fcc Ni; LDA; volume 10 Å³ per atom [experimental value: volume = 10.94 Å³/atom (293 K, diffraction)]
fcc Ge; PET-OMat-S (machine-learned potential); volume 19 Å³ per atom [experimental value: Ge (Fd-3m): volume = 22.64 Å³/atom (298 K, diffraction)]
Ge6 O8 Si1 in P63mc; SevenNet-l3i5 (machine-learned potential); volume 17 Å³ per atom
La1 Na1 O6 Zr2 in Imm2, (001) biaxial strain, ε = +1.2%; SevenNet-0 (machine-learned potential); volume 14 Å³ per atom
Ru2 Si1 in P-62m; PBEsol; volume 13 Å³ per atom
Cu2 In1 O4 Sc1 in C2/m, (001) biaxial strain, ε = -1%; PET-OMAD-S (machine-learned potential); volume 13 Å³ per atom
L12 Pt3Ga; PBEsol; volume 15 Å³ per atom [experimental value: Pt3Ga (P4/mbm): volume = 14.76 Å³/atom (diffraction)]
InBSb2 in R3m; PBEsol; volume 25 Å³ per atom
C1 Si1 in I212121; GFN1-xTB (tight binding); volume 12 Å³ per atom [experimental value: C1 Si1 (24-layer polytype, R3m): volume = 10.37 Å³/atom (diffraction)]
Hg1 Se1 Te1 Zn1 in R3m; PBE; volume 30 Å³ per atom
bcc Fe; PBEsol; volume 11 Å³ per atom [experimental value: volume = 11.76 Å³/atom (298 K, diffraction)]
ordered Hg0.25Zn0.75Te in P3m1, (11-20) biaxial strain, ε = +1.5%; PBE; volume 32 Å³ per atom
Mo4 Si10 V1 in I4/mmm, at 2.5 gigapascals; PBEsol; volume 13 Å³ per atom
Ti5CoSb2 in I4/mcm, +1.5% biaxial strain in the (100) plane; PBE; volume 18 Å³ per atom
β-Ge3N4 in P63/m, -0.5% biaxial strain in the (0001) plane; PET-OMAD-S (machine-learned potential); volume 12 Å³ per atom
Co1 Mn1 in P-6m2; MACE-MPA-0 (machine-learned potential); volume 10 Å³ per atom
WMo3N4 in C2/m; PBEsol; volume 10 Å³ per atom
Ca1 O3 Ti1 in R3m; LDA; volume 11 Å³ per atom [experimental value: Ca1 O3 Ti1 (Pnma): volume = 11.17 Å³/atom (298 K, diffraction)]
Ge1 Mo3 Ta3 Zn1 in R3; PBE; volume 16 Å³ per atom
Li2 Mn1 O8 V3 in R3m, at 4 gigapascals; PBE; volume 10 Å³ per atom
rock-salt LaSb in Fm-3m, at 0.5 gigapascals; PET-OMAD-S (machine-learned potential); volume 34 Å³ per atom [experimental value: LaSb (Fm-3m) at ambient pressure: volume = 34.35 Å³/atom (diffraction)]
NaCl-type SnS; PBE; volume 25 Å³ per atom [experimental value: volume = 24.39 Å³/atom (diffraction)]
Ga2 In1 Sb3 in P3m1; PET-OMat-S (machine-learned potential); volume 32 Å³ per atom
Co3 Ge1 Pd1 Si3 in R3, under uniaxial strain of -2.4% in the [0001] direction; MACE-MPA-0 (machine-learned potential); volume 12 Å³ per atom